Calculations on monoclinic Bi2SeSTe (space group Cm) with r2SCAN0+SOC yield a computed bandgap of 1.13 eV.
With HSE, we obtain for chalcopyrite BeSnP2 a computed bandgap of 1.67 eV.
With GGA-PBEsol, we obtain for RbLaIn2Cl6 (space group R3) (remark: doubtful) a computed bandgap of 3.07 eV.
With HSE, we obtain for Ni2VSi3 (space group P-4m2) a computed bandgap of 0.00 eV.
Calculations on tetragonal LaMgAsO (space group P4/nmm) with r2SCAN+rVV10 yield a computed bandgap of 1.71 eV.
With HISS, we obtain for hexagonal YPdP (space group P63/mmc) a computed bandgap of 0.00 eV.
Calculations on rhombohedral Te (space group R-3) (1.5 GPa) with WC yield a computed bandgap of 0.00 eV. Measurements on Te (P3121) at ambient pressure find a band gap of 0.32 eV (300 K, direct).
With M11, we obtain for rhombohedral SrNiF6 (space group R-3m) (4 GPa) a computed bandgap of 9.70 eV.
With HSE, we obtain for InAl4N5 (space group R-3m) (at 4 GPa) a computed bandgap of 4.37 eV. In the lab, Al0.8In0.2N (alloy, P63mc) shows a band gap of 4.44 eV (film, in the basal plane, 300 K, spectroscopic ellipsometry).
Calculations on RbAuH2I4 (space group I222) (on the lattice of RbAgH2I4) with HISS yield a computed bandgap of 3.59 eV.
With HSE, we obtain for Mg2SSe (space group I-42d) a computed bandgap of 3.99 eV.
With r²SCAN, we obtain for orthorhombic SrPb3Se4 (space group Cmmm) (lattice parameters set to SrPb3S4 values) a computed bandgap of 0.70 eV.
With HSE, we obtain for Ba2SrNa (space group P4mm) (on the lattice of Ba2SrCa) a computed bandgap of 0.00 eV.
With SCAN, we obtain for cubic TaAl3 (space group Pm-3m) a computed bandgap of 0.00 eV. Measurements on TaAl3 (I4/mmm) find a band gap of 0 eV (metallic, no gap).
Calculations on Mg2HgZn3Te6 (space group P3m1) (on the lattice of Cd2HgZn3Te6) with GGA-PBEsol yield a computed bandgap of 0.55 eV.
Calculations on tetragonal Ca2Ni3P4 (space group P-4m2) with HSE yield a computed bandgap of 0.00 eV.